First-principles data

Q: What does r2SCAN give for Cd at the In position (CdIn) in intermetallic Zr6PdIn (space group No. 200) (1/4 substitution)?
A: The lattice constant a is 5.548 Å, the mean distance from the doped site to its 12 nearest neighbours is 3.111 Å and the change in volume per atom is -0.127 %.

Task: estimate the r2SCAN result for Sr2Rh4PdSb3 (space group P-4m2).
Answer: lattice constant a 4.428 Å and lattice constant c 10.83 Å

Task: estimate the r2SCAN result for Zn3GeSb4 (space group No. 121).
Answer: lattice constant a 5.953 Å and lattice constant c 12.61 Å

Q: What does r2SCAN give for intermetallic La2ZnIn (space group No. 123)?
A: The lattice constant a is 3.840 Å, the lattice constant c is 7.785 Å, the density is 6.625 g/cm³, the mean distance to the nearest neighbour is 3.296 Å and the shortest distance between two atoms is 3.248 Å.

Q: What does HSE06+D3 give for AlNaP2Se6 (space group No. 5)?
A: The lattice constant a is 6.405 Å, the lattice constant b is 11.10 Å, the lattice constant c is 7.217 Å, the density is 3.948 g/cm³, the mean distance to the nearest neighbour is 2.310 Å and the β of the conventional cell is 106.2 °.

Q: What does r2SCAN give for Ga at the Sn position (GaSn) (site 2 of 2) in intermetallic CaLaRu2Sn2 (space group No. 99) (1/8 substitution)?
A: The lattice constant a is 4.582 Å, the lattice constant c is 6.945 Å, the mean distance from the doped site to its 4 nearest neighbours is 2.529 Å and the change in volume per atom is -1.016 %.

Task: estimate the r2SCAN result for H2V2O5 (space group C2/m).
Answer: lattice constant a 11.99 Å, lattice constant b 2.872 Å, lattice constant c 4.860 Å, density 3.663 g/cm³, mean distance to the nearest neighbour 1.387 Å and β of the conventional cell 94.87 °
Experimentally, H2V2O5 (C2/m) has a = 12.208, b = 2.997, c = 4.84 Å (nanostructure, powder X-ray diffraction, on the paper's own axes).

Q: What does r2SCAN give for LaRhSi2 (lanthanum rhodium silicide) (space group No. 11)?
A: The lattice constant a is 4.520 Å, the lattice constant b is 4.128 Å and the lattice constant c is 8.374 Å.

Q: What does r2SCAN give for Sb at the S position (SbS) (site 1 of 3) in BaCu3InS4 (barium copper indium sulfide) (space group No. 40) (1/16 substitution)?
A: The lattice constant a is 10.62 Å, the lattice constant b is 10.94 Å, the lattice constant c is 6.734 Å and the change in volume per atom is 3.008 %.

Task: estimate the r2SCAN result for In at the Ag position (InAg) in intermetallic SrScAg2 (space group No. 123) (1/16 substitution).
Answer: lattice constant a 3.608 Å, lattice constant c 7.502 Å, mean distance from the doped site to its 5 nearest neighbours 3.046 Å and change in volume per atom 0.921 %

Task: estimate the r2SCAN result for ScTl2InBr6 (scandium thallium indium bromide) (space group No. 146).
Answer: lattice constant a 8.045 Å and lattice constant c 19.30 Å

Task: estimate the r2SCAN result for Ni3In7 (space group Im-3m).
Answer: lattice constant a 9.182 Å
In the lab, it shows a = 9.188 Å (single crystal, 295 K, single-crystal X-ray diffraction).

Q: What does r2SCAN give for KTiS2 (potassium titanium sulfide) (space group No. 160)?
A: The lattice constant a is 3.586 Å, the lattice constant c is 22.17 Å, the density is 3.048 g/cm³, the mean distance to the nearest neighbour is 2.637 Å and the shortest distance between two atoms is 2.495 Å.

Q: What does HSE06 give for C at the Ge position (CGe) (site 2 of 2) in SnGe2Si9 (space group No. 146) (1/8 substitution)?
A: The lattice constant a is 6.724 Å, the lattice constant c is 19.24 Å, the mean distance from the doped site to its 4 nearest neighbours is 2.007 Å and the change in volume per atom is -2.863 %.

Q: What does r2SCAN give for ordered Cs0.5Rb0.5TlI2 (space group No. 10)?
A: The lattice constant a is 8.975 Å, the lattice constant b is 5.173 Å and the lattice constant c is 8.983 Å.

Q: What does r2SCAN give for Sc2Ir6B (space group Fm-3m)?
A: The lattice constant a is 8.011 Å.
When Sc2Ir6B (Fm-3m) is measured, a = 7.965 Å (298 K).

Task: estimate the HSE06 result for MgScSnN3 (magnesium scandium tin nitride) (space group No. 9).
Answer: lattice constant a 10.43 Å, lattice constant b 6.005 Å and lattice constant c 5.370 Å

Task: estimate the r2SCAN result for P at the Te position (PTe) (next to 1 Cd and 3 Zn) in Cd3HgZn2Te6 (cadmium mercury zinc telluride) (space group No. 6) (1/12 substitution).
Answer: lattice constant a 7.773 Å, lattice constant b 4.446 Å, lattice constant c 11.05 Å, mean distance from the doped site to its 4 nearest neighbours 2.389 Å and change in volume per atom -3.255 %

Q: What does r2SCAN give for Ga at the Hg position (GaHg) in wurtzstannite HgCu2GeS4 (1/4 substitution)?
A: The lattice constant a is 7.774 Å, the lattice constant b is 6.502 Å, the lattice constant c is 6.256 Å, the mean distance from the doped site to its 4 nearest neighbours is 2.345 Å and the change in volume per atom is -0.674 %.

Q: What does r2SCAN give for Zn4Pd8Pt4TaSc15 (space group No. 160)?
A: The lattice constant a is 9.295 Å and the lattice constant c is 23.02 Å.

Task: estimate the r2SCAN result for Pt substituting for Hg in zinc-blende HgSe (space group F-43m) (1 in 16).
Answer: lattice constant a 6.152 Å, mean distance from the doped site to its 4 nearest neighbours 2.453 Å and change in volume per atom -1.503 %

Q: What does r2SCAN give for BaPdZn2 (space group R3m)?
A: The lattice constant a is 4.457 Å and the lattice constant c is 16.95 Å.

Q: What does r2SCAN give for intermetallic TiVFeCo (space group No. 216)?
A: The lattice constant a is 5.866 Å, the density is 7.029 g/cm³, the mean distance to the nearest neighbour is 2.540 Å and the shortest distance between two atoms is 2.540 Å.

Q: What does r2SCAN give for Sr at the Ca position (SrCa) in Ni2CaP2O8 (space group No. 148) (1/4 substitution)?
A: The lattice constant a is 4.746 Å, the lattice constant c is 21.48 Å, the mean distance from the doped site to its 12 nearest neighbours is 2.826 Å and the change in volume per atom is 1.420 %.

Q: What does r2SCAN give for Al at the Sn position (AlSn) in intermetallic MgSc2Sn (space group No. 123) (1/8 substitution)?
A: The lattice constant a is 4.528 Å, the lattice constant c is 4.304 Å, the mean distance from the doped site to its 12 nearest neighbours is 3.107 Å and the change in volume per atom is -0.587 %.

Task: estimate the r2SCAN result for Zn at the In position (ZnIn) (next to 4 In, 4 Mg and 4 Y) in intermetallic Mg2YIn3 (space group No. 12) (1/18 substitution).
Answer: lattice constant a 4.539 Å, lattice constant b 13.86 Å, lattice constant c 4.460 Å, mean distance from the doped site to its 12 nearest neighbours 3.210 Å and change in volume per atom -0.828 %

Q: What does r2SCAN give for Sc at the Pt position (ScPt) in intermetallic Pt2In3 (space group No. 164) (1/12 substitution)?
A: The lattice constant a is 4.619 Å, the lattice constant c is 5.589 Å, the mean distance from the doped site to its 11 nearest neighbours is 2.952 Å and the change in volume per atom is 2.317 %.

Q: What does r2SCAN give for Ge at the Ga position (GeGa) (site 1 of 4) in Al3Ga4P3As4 (space group No. 160) (25% Ge substitution)?
A: The lattice constant a is 3.987 Å, the lattice constant c is 67.22 Å, the mean distance from the doped site to its 4 nearest neighbours is 2.444 Å and the change in volume per atom is 1.311 %.

Q: What does PBEsol give for Hg substituting for Ga in Ba2RuIrGa6 (space group Fm-3m) (1 in 24)?
A: The lattice constant a is 9.645 Å, the mean distance from the doped site to its 2 nearest neighbours is 2.575 Å and the change in volume per atom is 1.137 %.

Q: What does r2SCAN give for Na2HOBr (space group P21/m)?
A: The lattice constant a is 6.224 Å, the lattice constant b is 3.746 Å and the lattice constant c is 7.467 Å.

Task: estimate the PBEsol result for a (0001)-oriented slab of Ir (≈13-Å-thick layer).
Answer: lattice constant a 2.710 Å, mean distance to the nearest neighbour 2.672 Å and height between the outermost atoms 10.92 Å

Task: estimate the r2SCAN result for Rb at the Ba position (RbBa) in ordered LiBa0.5Ca0.5P (space group No. 164) (1/4 substitution).
Answer: lattice constant a 4.423 Å, mean distance from the doped site to its 14 nearest neighbours 3.592 Å and change in volume per atom 0.841 %